Task: estimate the PBE+D3(BJ) result for AlB5N6 (space group P-62m) (+4.5% biaxial strain in the (0001) plane).
Answer: lattice constant a 4.732 Å, lattice constant c 6.351 Å, density 2.225 g/cm³, mean distance to the nearest neighbour 1.552 Å, shortest distance from B to its first shell of neighbours 1.474 Å and longest distance from B to its first shell of neighbours 1.592 Å

Task: estimate the PBE+D3(BJ) result for Al2B2N3P (space group P3m1).
Answer: lattice constant a 2.892 Å, lattice constant c 28.46 Å, density 2.394 g/cm³ and mean distance to the nearest neighbour 1.774 Å

Q: What does PBE+D3(BJ) give for TiPtTe4 (space group P2/m) (at 2 GPa)?
A: The lattice constant a is 5.728 Å, the lattice constant b is 3.881 Å, the lattice constant c is 6.626 Å, the density is 8.494 g/cm³, the mean distance to the nearest neighbour is 2.711 Å and the shortest distance from Pt to its first shell of neighbours is 2.681 Å.

Q: What does PBE+U give for Eu2Y3Co5Ga (space group Cmcm)?
A: The lattice constant a is 4.142 Å, the lattice constant b is 10.75 Å and the lattice constant c is 20.57 Å.

Q: What does PBEsol give for tetragonal cesium superoxide (space group I4/mmm) (-1.2% equibiaxial strain in (001))?
A: The lattice constant a is 4.271 Å, the lattice constant c is 7.158 Å, the density is 4.193 g/cm³, the mean distance to the nearest neighbour is 1.862 Å, the shortest distance from Cs to its first shell of neighbours is 2.910 Å and the longest distance from Cs to its first shell of neighbours is 3.094 Å.
As measured, unstrained CsO2 (I4/mmm) has a = 4.469, c = 7.324 Å (295 K, synchrotron X-ray powder diffraction). As measured, unstrained CsO2 (tetragonal, I4/mmm) has a density of 3.8 g/cm³ (X-ray density, powder X-ray diffraction).

Task: estimate the r2SCAN result for SnCdCu2O4 (space group C2/m) (+0.75% equibiaxial strain in (001)).
Answer: lattice constant a 11.88 Å, lattice constant b 3.283 Å, lattice constant c 5.892 Å, density 6.219 g/cm³, mean distance to the nearest neighbour 1.925 Å and shortest distance from Sn to its first shell of neighbours 2.041 Å

Q: What does PBEsol give for RbCeOSe (space group Pmm2) (+2.4% biaxial strain in the (001) plane)?
A: The lattice constant a is 4.048 Å, the lattice constant b is 5.548 Å, the lattice constant c is 5.492 Å, the density is 4.315 g/cm³, the mean distance to the nearest neighbour is 2.573 Å and the shortest distance from O to its first shell of neighbours is 2.192 Å.

Q: What does PBE give for WVSe5 (space group Pmn21) (at p = 2.5 GPa)?
A: The lattice constant a is 4.531 Å, the lattice constant b is 5.880 Å, the lattice constant c is 14.82 Å, the density is 5.297 g/cm³, the mean distance to the nearest neighbour is 2.305 Å and the mean distance from the V site to its 6 nearest neighbours is 2.624 Å.

Q: What does PBEsol give for RuSrBaO4 (space group I4mm) (+2% equibiaxial strain in (001))?
A: The lattice constant a is 3.969 Å, the lattice constant c is 12.92 Å, the density is 6.364 g/cm³, the mean distance to the nearest neighbour is 2.161 Å, the shortest distance from Ru to its first shell of neighbours is 1.985 Å and the longest distance from Ru to its first shell of neighbours is 2.082 Å.

Task: estimate the r2SCAN result for AlTiBi2O6 (space group Fm-3m) (at p = 6 GPa).
Answer: lattice constant a 7.638 Å, density 8.775 g/cm³, mean distance to the nearest neighbour 2.046 Å, shortest distance from O to its first shell of neighbours 1.873 Å, longest distance from O to its first shell of neighbours 1.946 Å and change in volume -2.782 %

Task: estimate the rev-vdW-DF2 result for TaFeS4 (space group P-6m2) (+3% equibiaxial strain in (0001)).
Answer: lattice constant a 3.344 Å, lattice constant c 11.46 Å, density 5.461 g/cm³, mean distance to the nearest neighbour 2.398 Å, shortest distance from Ta to its first shell of neighbours 2.482 Å and longest distance from Ta to its first shell of neighbours 2.482 Å

Q: What does PBE give for BiIn3O6 (space group R3)?
A: The lattice constant a is 5.715 Å, the lattice constant c is 14.99 Å, the density is 7.631 g/cm³, the mean distance to the nearest neighbour is 2.187 Å, the shortest distance from In to its first shell of neighbours is 2.150 Å and the longest distance from In to its first shell of neighbours is 2.301 Å.

Q: What does PBE+U give for FeCuNa2F6 (space group P21/c)?
A: The lattice constant a is 5.515 Å, the lattice constant b is 5.852 Å, the lattice constant c is 9.429 Å and the β of the conventional cell is 124.3 °.

Q: What does PBE give for SnGeSi4N8 (space group Pm)?
A: The lattice constant a is 7.886 Å, the lattice constant b is 3.037 Å, the lattice constant c is 7.964 Å, the density is 4.149 g/cm³, the mean distance to the nearest neighbour is 1.772 Å and the β of the conventional cell is 119.3 °.

Task: estimate the PBE result for Al3Pt6MnCa (space group P63/mmc).
Answer: lattice constant a 8.497 Å and lattice constant c 5.752 Å

Task: estimate the PBE result for CsCl-type rhodium aluminide.
Answer: lattice constant a 3.001 Å, density 7.980 g/cm³ and mean distance to the nearest neighbour 2.599 Å
As measured, RhAl (Pm-3m) has a = 2.981 Å (B2) and a density of 8.1 g/cm³ (X-ray).

Q: What does PBE give for PbTaS2 (space group P63/mmc) (-2.4% equibiaxial strain in (0001))?
A: The lattice constant a is 3.291 Å, the lattice constant c is 18.13 Å, the density is 8.833 g/cm³, the mean distance to the nearest neighbour is 2.591 Å, the shortest distance from S to its first shell of neighbours is 2.470 Å and the longest distance from S to its first shell of neighbours is 2.470 Å.
In the lab, unstrained PbTaS2 (hexagonal, P63/mmc) shows a = 3.3 Å.

Task: estimate the PBE+U result for InCoRbF6 (space group Imma).
Answer: lattice constant a 7.497 Å, lattice constant b 7.856 Å and lattice constant c 10.97 Å

Task: estimate the PBE+D3(BJ) result for BiIn2F (space group P4/nmm).
Answer: lattice constant a 4.074 Å, lattice constant c 12.28 Å, density 7.454 g/cm³, mean distance to the nearest neighbour 2.803 Å, shortest distance from F to its first shell of neighbours 2.473 Å and longest distance from F to its first shell of neighbours 2.473 Å

Q: What does PBE give for fluorite-type In2Pt?
A: The lattice constant a is 6.479 Å, the density is 10.37 g/cm³ and the mean distance to the nearest neighbour is 2.806 Å.
When it is measured, a = 6.36 Å (CaF2 type) and the density is 10.94 g/cm³ (damiaoite, given as specific gravity).

Q: What does PBEsol give for Pb2FeNbO6 (space group P4/mmm)?
A: The lattice constant a is 3.954 Å, the density is 8.855 g/cm³, the mean distance to the nearest neighbour is 2.105 Å and the shortest distance from O to its first shell of neighbours is 1.974 Å.
Experiment gives PbNb0.5Fe0.5O3 (alloy, rhombohedral perovskite, R3m) a density of 8.47 g/cm³ (ceramic, 298 K, X-ray density, X-ray diffraction).

Task: estimate the LDA result for RuTiSr2O6 (space group P4/mmm).
Answer: lattice constant a 5.481 Å, lattice constant c 3.807 Å, density 6.101 g/cm³ and mean distance to the nearest neighbour 2.073 Å

Task: estimate the PBE result for MnRhCd2 (space group Fm-3m) (at 3 GPa).
Answer: lattice constant a 6.445 Å, density 9.496 g/cm³ and mean distance to the nearest neighbour 2.791 Å

Q: What does PBE give for PdZnO2 (space group Pmna) (+1% equibiaxial strain in (010))?
A: The lattice constant a is 5.428 Å, the lattice constant b is 4.224 Å, the lattice constant c is 4.405 Å, the density is 6.702 g/cm³, the mean distance to the nearest neighbour is 2.039 Å and the shortest distance from Zn to its first shell of neighbours is 2.047 Å.